Within PET-MAD-S 1.6 (machine-learned potential), rock-salt AgCl [Fm-3m] (started as rocksalt) is found to have a volume per atom of 21.5 A^3/atom. Experimentally, AgCl (Fm-3m) has a volume of 21.33 Å³/atom (diffraction).